Formula & Symmetry & Case & Functional & Remark & Ionization potential [eV] & experimental value \\
\hline
BaSrCl4 & P4/mmm & (101) surface, 16.3 Å film & PBE & - & 7.11 & - \\
rhombohedral Sb$_2$SeTe$_2$ & R3m & ultrathin sheet, 3 layers & PBE+D3(BJ) & doubtful & 5.11 & - \\
orthorhombic ordered Mg$_{0.2}$Cd$_{0.2}$Zn$_{0.6}$Se(100) surface & Imm2 & 8.2 Å film & BLYP & - & 5.42 & - \\
CaO(001) surface & - & 7.2 Å film & r2SCAN & - & 4.23 & - \\
tetragonal ordered Cd$_{0.8}$Hg$_{0.2}$Te(100) surface & I-4 & 20.5 Å film & PBE0@PBE & - & 5.93 & - \\
AlCl3 & - & Si substituting for Al in a sheet, 1 in 8 & HSE03 & - & 5.71 & - \\
trigonal ordered Ge$_{0.5}$SiSn$_{0.5}$C(11-20) surface & P3m1 & 5.2 Å film & PBE & - & 4.40 & - \\
w-BN(11-20) surface & P6$_3$mc & 5.1 Å film & PBE & - & 6.56 & - \\
antifluorite Li$_2$O(111) surface & - & 10.7 Å film & PBE & - & 3.94 & - \\
3R-MoS$_2$ & R3m & ultrathin sheet, 3 layers & LDA & doubtful & 5.39 & MoS2 (2H monolayer, P63/mmc): ionisation energy 6.02 eV (monolayer, UPS) \\
ferroelectric orthorhombic HfO$_2$(100) surface & - & 5.2 Å film & HSE06@PBE & - & 8.63 & - \\
B2 KCl(110) surface & - & 8.1 Å film & HSE06@PBE & - & 6.54 & KCl (Fm-3m): ionisation energy 8.72 eV (photoelectric threshold) \\
delafossite GaCuO$_2$(11-20) surface & - & 4.5 Å film & optB88-vdW & - & 4.96 & - \\
AlScO$_3$ perovskite(001) surface & - & 7.4 Å film & PBE & - & 6.61 & - \\
monoclinic BiAsN$_2$F$_2$ & C2/c & ultrathin sheet, 2 layers & PBE+D3(BJ) & - & 6.05 & - \\
tetragonal ordered In$_{0.5}$Al$_{0.5}$N(110) surface & I-42d & 9.9 Å film & LDA & - & 5.59 & - \\